When Au2 La1 Pd3 (P6/mmm) (with the lattice vectors of SrPd3Au2) is calculated with DFT (r2SCAN), the ρ0 × λ (∥ c) is 10.72 10⁻¹⁶ Ω m².
When CsRbPbZn2S4 (Cm) is calculated with DFT (r2SCAN), the Cs–neighbour distance averaged over the 14 closest atoms is 3.784 Å and the Rb–neighbour distance averaged over the 14 closest atoms is 3.762 Å.
We ran DD-RSH-CAM on ordered InP0.8As0.2 (I-4) and found that its calculated energy gap is 1.1 eV.
When B1 Ni2 (I4/mcm) ((001) plane strained biaxially by +1%) is calculated with PET-MAD-S 1.6 (machine-learned potential), the cell volume per atom is 9 Å3/atom. In the lab, unstrained B1 Ni2 (I4/mcm) shows a volume of 8.82 Å³/atom (diffraction).
When BiInS3 (Cmc21) is calculated with r2SCAN+rVV10 (remark: doubtful: it includes the strain energy of another functional's geometry), the ΔHf is -0.6 eV/atom.
We ran DFT (r2SCAN) on B3N2P (I-4m2) (-0.75% biaxial strain in the (110) plane) and found that its calculated Eg^dir is 1.917 eV.
When Nb4Au (Fmmm) is calculated with DFT (r2SCAN), the DOS within ~0.4 eV of EF is 0.900 states/eV per atom and the maximum zone-centre vibrational frequency of the computational cell is 237.4 cm^-1.
We ran AM05 on rock-salt ScN (Fm-3m) (-3% biaxial strain in the (110) plane) and found that its calculated energy gap is 0.0 eV. As measured, unstrained ScN (Fm-3m) has a band gap of 0.9 eV.
When Br1 Cl1 H2 Na4 (P2/m) (at 6 GPa) is calculated with PET-OMAD-S (machine-learned potential), the wavenumber of the lowest-lying optical phonon at the Brillouin zone centre (negative if imaginary) is 67.49 cm^-1.
We ran HSE06+D3(BJ) on ordered Hf0.5Ti0.5Se2 (P2/m) ((100) plane strained biaxially by -1%) and found that its E_strain is 2.260 meV atom⁻¹ and its direction-averaged in-plane stress σip (positive for tension) is -1.624 GPa.
We ran DFT (r2SCAN) on Ti3RhMnCo (I4/mmm) and found that its K0 is 185 GPa.
When Ca3 Mg1 O4 (Cmmm) (+0.8% uniaxial strain parallel to [001]) is calculated with DFT (r2SCAN), the longest Ca bond length in the first coordination shell is 2.406 Å and the ⟨ε⊥⟩ is -0.184 %.
When Cs1 I3 Rb2 (P-3m1) is calculated with N12, the harmonic average of the effective mass of holes over crystal directions is 1.278 m_e, the arithmetic mean of the Voigt and Reuss shear moduli is 4.58 GPa, the Young's modulus (Voigt–Reuss–Hill average) is 11.65 GPa, the c11 is 14.23 GPa and the c12 is 4.68 GPa.
When LiGaSe2 (P-4m2) is calculated with BEEF-vdW (remark: without LO-TO splitting), the highest optical phonon frequency at Γ is 273 cm^-1.
We ran PET-MAD-S 1.6 (machine-learned potential) on Cu3 S3 Ta1 Te1 (R3m) (remark: without LO-TO splitting) and found that its highest optical phonon frequency at Γ is 418 cm^-1.
When Al1 F6 Rh1 (R-3) (uniaxial strain ∥ [1-100]: +3%, transverse dimensions constant) is calculated with DFT (r2SCAN), the calculated energy gap is 2.4 eV.
We ran r2SCAN+D3(BJ) on F (I4/m) (at 2 GPa) (remark: doubtful) and found that its unit-cell parameter a is 8.614 Å, its c lattice constant is 2.829 Å, its calculated density is 2.405 g/cm³, its average distance from each atom to its closest neighbor is 1.400 Å, its shortest center-to-vertex distance in the F coordination polyhedron is 1.400 Å and its longest F bond length in the first coordination shell is 1.400 Å. Experiment gives F2 (solid) at ambient pressure a density of 1.9 g/cm³.
When K4 Li1 Na3 S2 Se2 (Fmm2) is calculated with vdW-DF-cx, the cell volume per atom is 27 Å3/atom.
When FeNiCu2 (P4mm) is calculated with DFT (LDA), the net spin moment is 0.7 μ_B/atom.
We ran rVV10 on Se6 Sn2 Ti1 (C2/m) and found that its ΔHf is -0.5 eV/atom.
We ran HSE06+BSE on Cd1 F6 Si1 (Fm-3m) (at 16 GPa) and found that its binding energy of the lowest zero-momentum exciton is 2.065 eV and its index of refraction at 589 nm (excitons included) is 1.428.
When Cs2 I4 Se1 (I4/mmm) ((001) plane strained biaxially by +1.2%) is calculated with DFT (r2SCAN) (remark: without LO-TO splitting), the highest optical phonon frequency at Γ is 137 cm^-1.
When Hf2 In3 Zr1 (Cmmm) is calculated with DFT (PBEsol), the ΔHf is -0.3 eV/atom.
When Au1 Ga3 Sr2 (P-6m2) is calculated with hybrid DFT (HSE06), the calculated energy gap is 0.0 eV.